DFT results

We ran PET-OMat-S (machine-learned potential) on Cd2SbCl (P3m1) (remark: without LO-TO splitting) and found that its highest-frequency Γ mode without LO–TO splitting is 196 cm-1.

When hexagonal-diamond Ge (P63/mmc) is calculated with PBEsol (remark: without LO-TO splitting), the highest-frequency Γ mode without LO–TO splitting is 291 cm-1. When it is measured, the highest zone-centre phonon is 299 cm⁻¹ (4-layer polytype, powder, Raman).

When a nanosheet of WS2 is calculated with PET-OMAD-S (machine-learned potential) (remark: without LO-TO splitting), the highest-frequency Γ mode without LO–TO splitting is 429 cm-1.

When t-ZrO2 is calculated with rigid-ion Morse (force field) (remark: doubtful; without LO-TO splitting), the highest-frequency Γ mode without LO–TO splitting is 714 cm-1. Experiment gives ZrO2 (P42/nmc) a highest zone-centre phonon of 648 cm⁻¹ (tetragonal, powder, Raman spectroscopy).